Simulation summary

DD-RSH-CAM run on post-perovskite CaSnO₃ finished: computed lowest direct band-gap energy E_dir = 5.532 eV
DFT-r2SCAN run on BaO [F-43m] finished: computed lowest direct band-gap energy E_dir = 3.868 eV [observed: BaO (NaCl type, Fm-3m): smallest direct gap 3.98 eV (single crystal, 2 K, direct gap at X point)]
DD-r2SCANH run on FrRb2Ag3As2 [R-3m], on the lattice of FrRb2Ag3P2 finished: computed lowest direct band-gap energy E_dir = 2.190 eV
DFT-HSE06 run on cubic Li₃SbS₄ [No. 215], biaxially strained by +0.5% in the (001) plane finished: computed lowest direct band-gap energy E_dir = 2.451 eV
HSE06+D3 run on hexagonal ZrS₂ [No. 186], biaxially strained by -3% in the (0001) plane finished: computed lowest direct band-gap energy E_dir = 2.503 eV, ΔE vs. the undeformed cell = 22.94 meV per atom, average in-plane normal stress (+ tensile, − compressive) = -5.367 GPa
SCC-DFTB (tight binding) run on C [Fd-3m], -1.2% biaxial strain in the (110) plane finished: computed lowest direct band-gap energy E_dir = 6.892 eV [observed: unstrained C (diamond, Fd-3m): smallest direct gap 7.35 eV]
DFT-HSE06 run on monoclinic RbLiZnS₂ [No. 15], biaxially strained by +4.5% in the (100) plane finished: computed lowest direct band-gap energy E_dir = 3.498 eV
WC run on Mg6PbO8 [Fm-3m] finished: computed lowest direct band-gap energy E_dir = 2.376 eV
LAK run on LiHfPtIn [F-43m] finished: computed lowest direct band-gap energy E_dir = 1.971 eV
DFT-HSE06 run on trigonal SrBi₂S₆ [No. 162], uniaxial strain ∥ [11̄00]: +1% finished: computed lowest direct band-gap energy E_dir = 0.839 eV, ΔE vs. the undeformed cell = 0.267 meV per atom, uniaxial stress σ (positive in tension) = 0.327 GPa
DFT (LDA) run on orthorhombic LiInS₂ [No. 31] finished: computed lowest direct band-gap energy E_dir = 1.105 eV [observed: LiInS2 (orthorhombic wurtzite-type (beta-NaFeO2 type), Pna21): band gap 3.57 eV (single crystal, 300 K, optical absorption edge)]
DFT-r2SCAN run on tetragonal Ag₂CdGeS₄ [No. 82] finished: computed lowest direct band-gap energy E_dir = 1.257 eV [observed: Ag2CdGeS4 (Pna21): optical gap 2.32 eV (at an unstated temperature, by diffuse reflectance spectroscopy)]
DFT-r2SCAN run on GaNbO4 [I41md] finished: computed lowest direct band-gap energy E_dir = 2.377 eV
HSEsol run on ScInAl2N4 [P-4m2], +0.8% biaxial strain in the (001) plane finished: computed lowest direct band-gap energy E_dir = 3.159 eV
DFT-HSE06 run on orthorhombic Sn₂S₃Se [No. 46], biaxially strained by -2% in the (001) plane finished: computed lowest direct band-gap energy E_dir = 1.460 eV
HSE06+D3 run on triclinic SeTe₂ [No. 1], biaxially strained by -0.5% in the (001) plane finished: computed lowest direct band-gap energy E_dir = 1.195 eV, ΔE vs. the undeformed cell = 0.325 meV per atom, average in-plane normal stress (+ tensile, − compressive) = -0.272 GPa
DFT-HSE06 run on monoclinic BaKAuF₆ [No. 5] finished: computed lowest direct band-gap energy E_dir = 3.701 eV
DFT-PBEsol run on orthorhombic Ca₄OS₃ [No. 31] finished: computed lowest direct band-gap energy E_dir = 2.812 eV
r2SCAN+D3(BJ)-ATM run on triclinic LiMgBO₃ [No. 2] finished: computed lowest direct band-gap energy E_dir = 5.782 eV
DFT-HSE06 run on tetragonal HfTi₂Pt₄As₄ [No. 121] finished: computed lowest direct band-gap energy E_dir = 1.328 eV
DFT-r2SCAN run on CaZn3SeTe3 [R3m], -0.8% biaxial strain in the (0001) plane finished: computed lowest direct band-gap energy E_dir = 1.842 eV
DFT-HSE06 run on chalcopyrite AgAlTe₂, uniaxial strain ∥ [110]: -0.8% finished: computed lowest direct band-gap energy E_dir = 2.066 eV [observed: unstrained AgAlTe2 (chalcopyrite, I-42d): band gap 2.27 eV (direct)]
DFT-HSE06 run on monoclinic Rb₄HClBr₂ [No. 10], uniaxial strain ∥ [001]: -1% finished: computed lowest direct band-gap energy E_dir = 4.706 eV, ΔE vs. the undeformed cell = 0.184 meV per atom, uniaxial stress σ (positive in tension) = -0.155 GPa
r2SCAN+rVV10 run on monoclinic Ag₂PbO₂ [No. 15], biaxially strained by +1.2% in the (010) plane finished: computed lowest direct band-gap energy E_dir = 1.724 eV